Calculated properties

At the GGA-PBE level, the orthorhombic Ag3Sn(001) surface (film thickness 5.3 Å) shows a work function of 4.3 eV.
At the r²SCAN level, the Pd3Li(111) surface (space group Pm-3m, #221) (film thickness 6.7 Å) shows a work function of 4.6 eV.
According to GGA-PBEsol, the YCuAs2(100) surface (space group P4/nmm, #129) (film thickness 7.7 Å) has a work function of 4.0 eV.
At the PW91 level, the (001) facet of brezinaite (Cr3S4) (film thickness 5.4 Å) (remark: doubtful) shows a work function of 5.2 eV.
Experiment gives the (100) surface of Sn (I41/amd) a work function of 4.4 eV ((100) face). At the GGA-PBEsol level, the β-Sn(100) surface (space group I41/amd, #141) (film thickness 8.9 Å) shows a work function of 4.2 eV.
At the GGA-PBE level, the ordered Zr0.25Ti1.75N(010) surface (space group Amm2, #38) (film thickness 7.0 Å) shows a work function of 3.6 eV.
At the RPBE level, a free-standing 2D crystal of CdI2-type FeBr2 (2L) shows a work function of 5.0 eV.
At the GGA-PBEsol level, the Ni2Al5(110) surface (space group C2/m, #12) (film thickness 10.6 Å) shows a work function of 4.1 eV.
Measurements on the (001) surface of TiC (Fm-3m) find a work function of 3.8 eV ((001) face, experiment quoted from Oshima et al.). At the DFT-LDA level, the rocksalt TiC(001) surface (space group Fm-3m, #225) (film thickness 10.8 Å) shows a work function of 5.0 eV.
According to r2SCAN+D3(BJ), a free-standing 2D crystal of monoclinic TaTe2 (space group C2/m, #12) (2L) has a work function of 4.9 eV.
At the GGA-PBEsol level, the (100) surface of TiAl2 (space group Cmmm) (5.9 Å film) shows a work function of 4.2 eV.
In the lab, Cr3Si (phase not stated) shows a work function of 3.23 eV (1400 K, thermionic emission). According to r²SCAN, the Cr3Si(110) surface (space group Fm-3m, #225) (film thickness 8.0 Å) (remark: doubtful) has a work function of 4.7 eV.